## tetragonal Bi4Sn2CdBe [I-4]
r2SCAN results
remark: without LO-TO splitting
highest zone-center phonon: 409 cm⁻¹

## Zn3NCl2I [Pm]
r2SCAN results
remark: without LO-TO splitting
highest zone-center phonon: 597 cm⁻¹

## monoclinic Ga2NiRh3 [P2/m], at the lattice parameters of Rh3PtGa2
r2SCAN results
remark: without LO-TO splitting
highest zone-center phonon: 221 cm⁻¹

## In2GaAsBi2 [I-4m2], on the lattice of In2GaAsSb2
PET-MAD-S 1.6 (machine-learned potential) results
remark: without LO-TO splitting
highest zone-center phonon: 213 cm⁻¹

## trigonal ordered Sn0.5Ge0.25Si0.25 [P3m1]
PBEsol results
remark: without LO-TO splitting
highest zone-center phonon: 322 cm⁻¹

## YPb2NbO6 [C2/m]
PBEsol results
remark: without LO-TO splitting
highest zone-center phonon: 760 cm⁻¹

## trigonal Ga2Pt3Mn [P-3m1]
HSE06 results
remark: not the ground state; without LO-TO splitting
highest zone-center phonon: 216 cm⁻¹

## trigonal NbHfSi2C4 [P3m1], -1.5% (0001) biaxial strain
HSE06 results
remark: without LO-TO splitting
highest zone-center phonon: 838 cm⁻¹

## vacancy-ordered double perovskite cesium zirconium bromide
N12 results
remark: without LO-TO splitting
highest zone-center phonon: 217 cm⁻¹

## orthorhombic Al4V4Nb3Ta [Pmm2], +0.5% (001) biaxial strain
PET-MAD-S 1.6 (machine-learned potential) results
remark: without LO-TO splitting
highest zone-center phonon: 512 cm⁻¹

## β-mercury sulfide [F-43m], under uniaxial strain of +1% in the [001] direction, other dimensions fixed
BLYP results
remark: without LO-TO splitting
highest zone-center phonon: 132 cm⁻¹
observed: HgS (F-43m): highest zone-centre phonon = 177 cm⁻¹ (film, optical spectra)

## tetragonal GaV2 [I4/mmm]
PET-MAD-S 1.6 (machine-learned potential) results
remark: without LO-TO splitting
highest zone-center phonon: 257 cm⁻¹

## trigonal SnGe5Se5Te [P3m1]
PBEsol results
remark: without LO-TO splitting
highest zone-center phonon: 191 cm⁻¹

## In3Ga2N5 [Imm2]
PBEsol results
remark: without LO-TO splitting
highest zone-center phonon: 643 cm⁻¹

## tetragonal CuZr2As4 [P-4m2], -1.5% (001) biaxial strain
r2SCAN results
remark: without LO-TO splitting
highest zone-center phonon: 233 cm⁻¹

## BaSrLa4Mg2O10 [I422]
PBEsol results
remark: without LO-TO splitting
highest zone-center phonon: 633 cm⁻¹